DFT results

DFT (PBEsol) predicts that Na2Ga2O2SSe (space group Pm) (-2% biaxial strain in the (001) plane) has a V/N of 19 Å³ per atom.
PBEsol+D3 gives AsF3 (space group Pna21) (at 3 GPa) a V/N of 12 Å³ per atom.
DFT (LDA) gives Rb2AuCuSe2 (space group C2/m) (uniaxial strain ∥ [001]: -2%) a V/N of 31 Å³ per atom.
DFT (LDA) predicts that GaAl4P2As3 (space group I-4m2) (uniaxial strain ∥ [110]: +1.5%) has a V/N of 21 Å³ per atom.
DFT (r2SCAN) predicts that Mg2CdZnO4 (space group Cm) (ε_biax = +0.5% in the (001) plane) has a V/N of 13 Å³ per atom.
hybrid DFT (HSE06) predicts that LiAg4H5 (space group I4/m) has a V/N of 11 Å³ per atom.
DFT (r2SCAN) predicts that KNa2BP2 (space group I4/mmm) has a V/N of 26 Å³ per atom.
DFT (r2SCAN) predicts that cubic Na3Sb (ε_biax = +1.5% in the (001) plane) has a V/N of 26 Å³ per atom. Measurements on unstrained Na3Sb (P63/mmc) find a volume of 29.48 Å³/atom (diffraction).
SG4 gives Ba2IrO4 (space group I4/mmm) (+0.5% biaxial strain in the (110) plane) a V/N of 15 Å³ per atom.
DFT (LDA) predicts that BaSrMgAs2 (space group Cm) has a V/N of 29 Å³ per atom.
DFT (r2SCAN) gives NiCu6Zn (space group P4/mmm) a V/N of 12 Å³ per atom.
DFT (PBEsol) gives CaGeIn4S8 (space group R3m) a V/N of 24 Å³ per atom.